Computed values

[DFT-HSE06] intermetallic Sc2ZrZn (P4/mmm, No. 123): density of electronic states g(E) within roughly 0.2 eV on either side of the Fermi level = 0.763 states/eV per atom, arithmetic mean of the Voigt and Reuss shear moduli = 49.76 GPa, isotropic Young's modulus in the Voigt–Reuss–Hill (VRH) scheme = 122.3 GPa, stiffness matrix element C11 = 131.6 GPa, stiffness matrix element C12 = 37.83 GPa, stiffness matrix element C13 = 56.73 GPa
[GW (G₀W₀@HSE06)] gallium sulfide GaS (R-3m, No. 166), -1.5% strain along the [0001] axis, no transverse cell relaxation: theoretical lowest direct band-gap energy E_dir = 3.094 eV [measured: GaS (3-layer polytype, R-3m): band gap = 2.55 eV (film, room-temperature photoluminescence)]
[DFT-PBEsol] sodium lithium indium iodide Na2LiInI4 (I4/mmm, No. 139): theoretical energy gap = 1.4 eV
[SevenNet-0 (machine-learned potential)] cesium lithium manganese telluride CsLiMnTe2 (I-4m2, No. 119), -1.6% biaxial strain parallel to (001) (remark: not the ground state): lowest optical phonon frequency at Γ (imaginary shown as negative) = 32.51 cm-1
[Stillinger-Weber (force field)] Cd5HgSe4Te2 (P3m1), +3% uniaxial strain along [11-20]: E_strain = 5.209 meV atom⁻¹, axial stress under uniaxial loading (tensile positive) = 1.877 GPa
[WC] rubidium magnesium gold sulfide RbMgAuS2 (Cmme, No. 67): cell volume per atom = 25 Å^3/atom
[HSE06@PBE] BeCaSSe (P3m1): theoretical lowest direct band-gap energy E_dir = 2.614 eV
[DFT-r2SCAN] Cs4H4TeSSe2 (Cm): m_e* = 0.47 mₑ